DFT results

According to r2SCAN, Sc2PdGe [P21/m] has a net magnetic moment of 0.00 μB/atom. At the HSE06 level, Bi2(TeO3)3 [P2_1/c] shows a net magnetic moment of 0.00 μB/atom. At the r2SCAN+rVV10 level, lithium bisulfide (LiSH) [Pcca] shows a net magnetic moment of 0.00 μB/atom. At the r2SCAN level, Ti11ReB24 [R-3m] shows a net magnetic moment of 0.00 μB/atom. At the r2SCAN level, Ti3GaN (titanium gallium nitride) [Cmcm] shows a net magnetic moment of 0.00 μB/atom. At the r2SCAN level, Ti5VC3 (titanium vanadium carbide) [C2/m] shows a net magnetic moment of 0.03 μB/atom. At the r2SCANh level, La17YBi6O36 [P1] shows a net magnetic moment of 0.00 μB/atom. According to r2SCAN+rVV10, AgZnInSe3 (silver zinc indium selenide) [I-42d] has a net magnetic moment of 0.00 μB/atom. According to r2SCAN, Sc8OsPt2 intermetallic [C2/m] has a net magnetic moment of 0.00 μB/atom. According to r2SCAN, Nd2OsSi2 (neodymium osmium silicide) [C2/m] (remark: 4f moments left out; the magnetic order is undecided) has a net magnetic moment of 0.07 μB/atom. At the r2SCAN+rVV10 level, lutetium orthoaluminate perovskite shows a net magnetic moment of 0.00 μB/atom. According to r2SCAN+rVV10, LaNiSb2 [P4/nmm] has a net magnetic moment of 0.00 μB/atom. According to r2SCAN, LiRu15B24 (lithium ruthenium boride) [P3m1] has a net magnetic moment of 0.00 μB/atom. According to HSE06, La8ZrTi7Sb8O48 [P312] has a net magnetic moment of 0.00 μB/atom. At the r2SCAN level, YMn2C2 (yttrium manganese carbide) [Fddd] shows a net magnetic moment of 0.00 μB/atom. At the r2SCAN+rVV10 level, Sb4As3 [R-3m] shows a net magnetic moment of 0.00 μB/atom. Experimentally, YFe2 (Fd-3m) has a saturation moment per atom of 1 μB (10 K, saturation magnetisation). At the r2SCAN level, YFe2 [P63/mmc] shows a net magnetic moment of 1.29 μB/atom. At the r2SCAN level, NaTc3Sb2 [C2/m] shows a net magnetic moment of 0.00 μB/atom. At the r2SCAN level, Zn2GeS4 [I-42m] shows a net magnetic moment of 0.00 μB/atom. According to r2SCAN+rVV10, In5Sn2Bi5 intermetallic [C2/m] has a net magnetic moment of 0.00 μB/atom. According to r2SCAN+rVV10, CuGa15Bi8P8 (copper gallium bismuth phosphide) [C2] has a net magnetic moment of 0.00 μB/atom. At the r2SCAN level, Hf2Ni4Cu3 [C2/m] shows a net magnetic moment of 0.00 μB/atom. At the r2SCAN+rVV10 level, Wadsley–Roth Nb9VO25 shows a net magnetic moment of 0.00 μB/atom. According to HSE06, SrLa7Y24O48 (strontium lanthanum yttrium oxide) [P-1] (remark: the magnetic order is undecided) has a net magnetic moment of 0.01 μB/atom.